DFT results

formula & space group & system & method & remark & result & experimental value \\
\hline
SrV2PdO8 & P-3 & - & PBEsol & - & V/N 13 Å^3/atom & - \\
ilmenite-type ZnTiO3 & R-3, No. 148 & [0001] axis strained uniaxially by +0.75% & PBEsol & - & static relative permittivity 26 & unstrained ZnTiO3 (R-3): static permittivity = 19 (ceramic, at 10 GHz) \\
ordered Zn0.25Hg0.75Se & R3m, No. 160 & - & PBEsol & - & heat of formation -0.3 eV per atom & - \\
B2 RuAl & Pm-3m & - & r2SCAN+SOC & - & V/N 13 Å^3/atom & volume = 13.39 Å³/atom (diffraction) \\
As1 F5 K2 O1 & I4mm, No. 107 & - & HSE06 & - & conduction-band effective mass 0.73 m0 & - \\
Nb3Se & Pm-3n & - & r2SCAN & without LO-TO splitting & highest phonon wavenumber at q = 0 (without LO–TO splitting) 269 cm-1 & - \\
Mo10 Ta1 Ti1 & P-1, No. 2 & - & r2SCAN+SOC & - & electronic density of states near the Fermi level (within about 0.4 eV) 0.510 states/eV per atom; mixing energy relative to TiMo5 and TaMo5 in the C2/m structure -1.922 meV/atom & - \\
Ge1 Si1 Ti2 Zr2 & P4mm, No. 99 & - & OFR2 & doubtful: it includes the strain energy of another functional's geometry & heat of formation -0.5 eV per atom & - \\